As measured, In3AlP4 (alloy, P63mc) has a band gap of 2.05 eV (nanostructure, 300 K, cathodoluminescence). GGA-PBEsol gives In3AlP4 (I-42m) a calculated minimum direct energy gap of 1.157 eV. QSGW gives ordered Zn₀.₅Hg₀.₅SnO₃ (R3) a calculated minimum direct energy gap of 2.924 eV. DFT-LDA predicts that Na₂YSbTe₄ (P2/m) (on the lattice of Na2LaSbTe4) has a calculated minimum direct energy gap of 0.962 eV. DSH gives SrAu2O2 (I41/amd) a calculated minimum direct energy gap of 3.087 eV. HSE predicts that ScO2 (C2/m) (+1.5% uniaxial strain along [100]) has a calculated minimum direct energy gap of 5.417 eV, an energy difference ΔE with respect to the unstrained lattice of 1.864 meV per atom and an applied uniaxial stress (σ > 0 for tension) of 3.827 GPa. DSH+SOC gives Pb₂CdS₂Se (P3̄m1) a calculated minimum direct energy gap of 0.888 eV. r²SCAN predicts that HfHgSe₂ (P3m1) (remark: doubtful) has a calculated minimum direct energy gap of 0.872 eV. Experimentally, unstrained LiO (P63/mmc) has an optical gap of 3.0 eV (powder, 295 K, UV/Vis diffuse reflectance). HISS predicts that hexagonal lithium peroxide (+2% biaxial strain in the (11-20) plane, other dimensions held) has a calculated minimum direct energy gap of 5.490 eV. HSE gives KRhO2 (R3m) a calculated minimum direct energy gap of 3.545 eV. WC predicts that KRb₂InCl₆ (R3̄) has a calculated minimum direct energy gap of 3.730 eV. Measurements on Bi2O3 (β, tetragonal, P-421c) find a band gap of 2.58 eV. HSEsol gives bismuth oxide (R3m) a calculated minimum direct energy gap of 3.689 eV. r2SCAN0 predicts that ordered AuGaSe₁.₅Te₀.₅ (C2) has a calculated minimum direct energy gap of 1.782 eV. HSE predicts that tristrontium silicate (P4̄3m) (on the lattice of Ba3SiO5) has a calculated minimum direct energy gap of 4.107 eV. HSEsol gives AlB₄N₅ (Imm2) (+1% biaxial strain in the (001) plane) a calculated minimum direct energy gap of 4.558 eV. GGA-PBEsol gives PbZnSSe (P3m1) a calculated minimum direct energy gap of 1.172 eV. HSE predicts that MgZnSi2Sb3P (P1) (+0.8% uniaxial strain along [001]) has a calculated minimum direct energy gap of 1.367 eV, an energy difference ΔE with respect to the unstrained lattice of 0.450 meV per atom and an applied uniaxial stress (σ > 0 for tension) of 0.688 GPa. DFT-LDA gives zinc monoarsenide (Pbca) (-2.4% uniaxial strain along [010]) a calculated minimum direct energy gap of 0.611 eV. In the lab, unstrained MgSe (zinc blende, F-43m) shows a band gap of 4.05 eV (300 K). r2SCAN+D3(BJ) predicts that NiAs-type magnesium selenide (+1.5% biaxial strain in the (0001) plane) has a calculated minimum direct energy gap of 3.201 eV. WC gives Ca₂SeH₂ (P3̄m1) a calculated minimum direct energy gap of 2.556 eV. DFT-LDA gives MgZn₅Se₆ (P3m1) a calculated minimum direct energy gap of 1.305 eV. Experimentally, unstrained LaGaO3 (Pnma) has a band gap of 4.4 eV. GGA-PBEsol gives orthorhombic lanthanum gallate (Pnma) (-1.5% biaxial strain in the (001) plane) a calculated minimum direct energy gap of 3.833 eV. r²SCAN predicts that ordered CaS₀.₅Se₀.₅ (P4/mmm) (+1.5% biaxial strain in the (001) plane, other dimensions held) has a calculated minimum direct energy gap of 2.712 eV. r²SCAN gives Ga₂AlAs₃ (I4̄m2) (+2% biaxial strain in the (001) plane) a calculated minimum direct energy gap of 1.060 eV. GGA-PBEsol gives Sr₆ZrO₈ (Fm3̄m) (at 8 GPa) a calculated minimum direct energy gap of 3.793 eV. B1WC gives Al₃NP₂ (Imm2) a calculated minimum direct energy gap of 1.152 eV. As measured, unstrained Cu2SiS3 (Cc) has a band gap of 2.56 eV (powder). PBEsol+D3 predicts that Cu₂SiS₃ (Imm2) (-2.25% biaxial strain in the (010) plane) has a calculated minimum direct energy gap of 0.377 eV. r2SCANh gives NaCaLuH₆ (P6̄) a calculated minimum direct energy gap of 4.786 eV. TASK gives CaCu2GeS4 (I222) a calculated minimum direct energy gap of 2.310 eV. HSE gives ZnCd2Al2S6 (P1) a calculated minimum direct energy gap of 3.320 eV. GW (G₀W₀@HSE06) predicts that Sc5Ga3N8 (Pmmm) (on the lattice of Sc5In3N8) has a calculated minimum direct energy gap of 1.940 eV. When unstrained Cu2ZnSiTe4 (stannite, I-42m) is measured, the band gap is 1.47 eV (300 K, direct). GGA-PBEsol gives stannite Cu₂ZnSiTe₄ (I4̄2m) (-2.4% biaxial strain in the (100) plane) (remark: doubtful: the gap is so narrow that the bands may be crossed or inverted) a calculated minimum direct energy gap of 0.200 eV. DFT-LDA gives Sr3Sc2O5Se (P4/mmm) a calculated minimum direct energy gap of 2.967 eV.